DFT results

MgBeHg2Te4 (I-42m) by r2SCAN+SOC → average volume per atom 31.2 Å³/atom
NiCr2SnO6 (R3) by r2SCAN+rVV10 → average volume per atom 10.3 Å³/atom
LaScIn2O6 (R-3), -0.8% uniaxial strain along [11-20] by PBEsol → average volume per atom 14.9 Å³/atom
CsRb2Br3F6 (C2/m) by PBEsol+D3 → average volume per atom 27.3 Å³/atom
Cs2AuAs (Cmcm) by r2SCAN → average volume per atom 37.0 Å³/atom
SrBaSSe (R3m) by optB88-vdW → average volume per atom 31.6 Å³/atom
TiTa2NbC2 (Pm) by r2SCAN+rVV10 → average volume per atom 13.6 Å³/atom
Ba2SnPbO6 (Fm-3m) by HSE06 → average volume per atom 14.8 Å³/atom
MgCdSTe (P3m1), +0.5% uniaxial strain along [0001] by r2SCAN → average volume per atom 29.2 Å³/atom
MgZn3Se2Te2 (P3m1), at a pressure of 6 GPa by MS2 → average volume per atom 24.0 Å³/atom
Hf2NbV5S12 (P1) by HSE06 → average volume per atom 19.8 Å³/atom
CsRbLi2I4 (Imm2), -2% (100) biaxial strain by MACE-MPA-0 (machine-learned potential) → average volume per atom 41.8 Å³/atom
Ag2Al2Se2TeS (P1), at a pressure of 4 GPa by MACE-MPA-0 (machine-learned potential) → average volume per atom 23.7 Å³/atom
HfTiN (P3m1) by PBEsol → average volume per atom 13.7 Å³/atom
Au4Sc (I4/m) by r2SCAN → average volume per atom 17.7 Å³/atom
CsCu2BiCl6 (R-3), uniaxial strain ε = -2% along [0001] by r2SCAN → average volume per atom 33.2 Å³/atom
Ca3SiO (Imma) by r2SCAN0 → average volume per atom 20.7 Å³/atom; vs measured: Ca3SiO (Pnma): volume = 20.98 Å³/atom (diffraction)
Ta6VCr2Co3 (Immm) by r2SCAN (remark: doubtful) → average volume per atom 14.6 Å³/atom
CsAg2RhF6 (R-3) by PBEsol → average volume per atom 17.4 Å³/atom
CaZrIr2 (P4/mmm) by MS0 → average volume per atom 18.8 Å³/atom
TaRh (P4/nmm) by HSE12s → average volume per atom 15.9 Å³/atom
hexagonal palladium monotelluride, +1% (0001) biaxial strain by PET-OMat-S (machine-learned potential) → average volume per atom 22.3 Å³/atom; vs measured: unstrained PdTe (P63/mmc): volume = 21.17 Å³/atom (diffraction)
TaSi3Ge4 (R3m) by r2SCAN → average volume per atom 22.2 Å³/atom
K2PbSe2O8 (R-3m), -1.6% (11-20) biaxial strain by PET-OMat-S+D3(BJ) (machine-learned potential) → average volume per atom 15.3 Å³/atom